First-principles data

r2SCAN run on LaMgAl (space group Imma) finished: net magnetic moment μ = 0.00 μB per atom
r2SCAN run on KZn4As3 (space group P4/mmm) finished: formation energy per atom = -0.39 eV per atom
r2SCAN run on AlCrLi3N4 (space group P-42m) finished: mass per unit volume = 3.00 g/cc, cohesive energy = 4.08 eV per atom
HSE06 run on Sr2Co2O5 (space group Cmmm) finished: formation energy per atom = -2.00 eV per atom
r2SCAN run on Ca2I2Se (space group R-3m) finished: ε_elec from r2SCAN = 4.10
PBE run on CaCuF4 (space group I4/mcm) finished: V/N = 13.1 Å^3/atom; vs experiment: volume = 12.43 Å³/atom (diffraction)
r2SCAN run on BaO4Y2 (space group Fd-3m) finished: net magnetic moment μ = 0.00 μB per atom
r2SCAN run on AgHgO4V (space group C2/c) finished: V/N = 14.8 Å^3/atom; vs experiment: AgHgO4V (C2): volume = 14.04 Å³/atom (293 K, diffraction)
r2SCAN run on Tl2WCl6 (space group I4/mmm) finished: mass per unit volume = 5.47 g/cc, cohesive energy = 3.38 eV per atom
r²SCAN+rVV10 run on F4MnV (space group Cmmm) finished: mass per unit volume = 4.01 g/cc, formation energy ΔE_cp relative to the most competing phases = 4 meV per atom, cohesive energy = 4.97 eV per atom
r2SCAN run on Cr2La3N6 (space group I4/mmm) finished: maximum atomic magnetic moment μ_max = 1.22 μ_B, saturation magnetization = 0.00 T, Fermi-level spin polarization magnitude = 0.0 %, energetic preference for ferromagnetism over the lowest-lying alternative ordering = -7 meV per magnetic atom
r2SCAN run on CsNpO4 (space group Pbam), nonmagnetic calculation finished: mass per unit volume = 6.38 g/cc, cohesive energy = 5.36 eV per atom
PBE run on S4SnSr2 (space group Ama2) finished: V/N = 27.8 Å^3/atom; vs experiment: volume = 26.61 Å³/atom (diffraction)
r²SCAN+rVV10 run on Br2Mg3S3Zn (space group R3m), nonmagnetic calculation finished: formation energy per atom = -1.45 eV per atom
PBEsol+U+V run on Cl12FeLiW3 (space group P312), element: W finished: mean Hubbard parameter U from linear-response calculations = 3.07 eV, mean linear-response V (metal–ligand) = 0.19 eV, fraction of d character at the top of the valence band in PBEsol+U+V = 60 %
HSE06 run on Ac3SbTe3 (space group R3c) finished: computed lowest direct bandgap = 1.28 eV